Task: estimate the r2SCAN+SOC result for Cd at the Pt position (Cd_Pt) (site 2 of 2) in Ni3Ti-type Pt3Ti (8.33% Cd-doped).
Answer: average DOS within approximately ±0.4 eV of the Fermi level 0.610 states/eV per atom

Q: What does SevenNet-l3i5 (machine-learned potential) give for O at the N position (O_N) (site 3 of 5) in CHf3N5Zr3 (Pmm2) (substitution level 1/10)?
A: The energy of substitution is -1.3 eV.

Task: estimate the PBEsol result for a (0001) slab of Ta-Sn compound TaSn2 (P6222) (thickness t = 9.8 Å).
Answer: workfunction 4.3 eV

Task: estimate the r2SCAN result for a (100) slab of Sr-Pd compound Sr2Pd (I4/mcm) (thickness t = 11.1 Å).
Answer: average nearest-neighbor distance ⟨dNN⟩ 3.010 Å, film thickness t from the outermost nuclear positions 10.03 Å and shortest interatomic distance d_min 2.980 Å

Q: What does PBEsol+SOC give for a (001) slab of Ni-Al compound Ni4Al (Imma) (thickness t = 5.9 Å)?
A: The workfunction is 4.5 eV.

Task: estimate the HSE06 result for Sn at the As position (Sn_As) in a sheet of AsMnS4 (substitution level 1/6).
Answer: workfunction 5.8 eV

Q: What does AM05 give for a neutral Zr-site vacancy (V_Zr) (3-fold site) in C2SZr3 (P63/mmc) (48-atom simulation cell)?
A: The average DOS within approximately ±0.4 eV of the Fermi level is 0.212 states/eV per atom.

Q: What does r2SCAN give for a (11-20) slab of MgSc2MnO6 (magnesium scandium manganese oxide) (R-3) (thickness t = 7.9 Å)?
A: The electron affinity is 4.4 eV.

Q: What does PET-OMat-S (machine-learned potential) give for FeCoPdNi (P4mm)?
A: The enthalpy of formation is 0.0 eV atom⁻¹.

Task: estimate the r2SCAN result for TaMoO4 (tantalum molybdenum oxide) (I41md).
Answer: atomic volume 11 Å3/atom

Task: estimate the optB86b-vdW result for a (11-20) slab of iridium monoboride (P-6m2) (thickness t = 7.5 Å).
Answer: average DOS within approximately ±0.2 eV of the Fermi level 0.481 states/eV per atom

Q: What does MACE-MPA-0 (machine-learned potential) give for a neutral Te-site vacancy (V_Te) (next to 6 Pb) in SrPb2Te3 (strontium lead telluride) (P-3m1) (24-atom supercell, referenced to the pure elements) (remark: doubtful)?
A: The defect formation energy is 2.2 eV.

Task: estimate the PBEsol result for Ge at the Ga position (Ge_Ga) (8-fold site) in Zr-Ga compound Zr5Ga4 (P63/mcm) (substitution level 1/16).
Answer: energy of substitution -0.6 eV

Task: estimate the EV93 result for a sheet of Hf3TiS4Se4.
Answer: E_vac − E_VBM 5.5 eV

Task: estimate the r2SCAN result for MoPt2Si3 (molybdenum platinum silicide) (Pmc21).
Answer: lattice constant a 3.495 Å, lattice parameter b 9.201 Å, lattice parameter c 5.499 Å, ρ_calc 10.71 g/cm3, average nearest-neighbor distance ⟨dNN⟩ 2.436 Å and average distance between Mo and its 10 nearest neighbours 2.670 Å
In the lab, it shows a = 3.484, b = 9.151, c = 5.482 Å (293 K, diffraction, on the paper's own axes).

Task: estimate the HSE06 result for As at the S position (As_S) (2-fold site) in sodium metathioborate (R-3c) (substitution level 1/24).
Answer: computed largest spacing between adjacent energy levels near the Fermi level 2.072 eV, computed gap between the highest occupied and lowest unoccupied levels 1.367 eV, total spin magnetic moment of the cell 1 Bohr magnetons and maximum local spin moment 0.237 Bohr magnetons

Q: What does r2SCAN give for Pb at the Zr position (Pb_Zr) in BI12Zr6 (R-3) (substitution level 1/12)?
A: The lattice constant a is 15.09 Å, the lattice parameter c is 10.35 Å, the average distance from the dopant site to its nearest neighbor is 2.438 Å and the change in cell volume per atom is 3.979 %.

Q: What does PBEsol give for the (110) surface of CdGeN2 (I-42d) (5.2 Å film)?
A: The E_vac − E_VBM is 5.6 eV.

Q: What does HSE06 give for the (111) surface of Pd2Ni6N (Fm-3m) (12.7 Å film)?
A: The average DOS within approximately ±0.2 eV of the Fermi level is 0.722 states/eV per atom.

Q: What does r2SCAN give for Te substituting for Mo in Mg2Mo3O8 (P63mc) (1 in 6) (remark: doubtful: this method may have relaxed the cell to another structure than the given one)?
A: The lattice constant a is 5.903 Å, the lattice parameter c is 10.43 Å, the average nearest-neighbor distance at the 6-coordinate dopant site is 2.187 Å and the change in cell volume per atom is 4.488 %.

Q: What does HSE06+D3(BJ) give for Pb at the Sb position (Pb_Sb) (site 2 of 2) in MgSb4Te7 (P-3m1) (substitution level 1/12)?
A: The computed gap between the highest occupied and lowest unoccupied levels is 0.000 eV.

Q: What does HSE06 give for a (010) slab of ordered Sc0.75Al0.25N (Pmmn) (thickness t = 11.1 Å)?
A: The surface energy per unit area is 1.2 J m-2.

Task: estimate the HSE03 result for the (010) surface of Cd4ZnS3Se2 (Cm) (6.2 Å film).
Answer: electron affinity 3.8 eV

Task: estimate the r2SCAN+D3(BJ) result for AsSSn (P-1).
Answer: computed bandgap 0.9 eV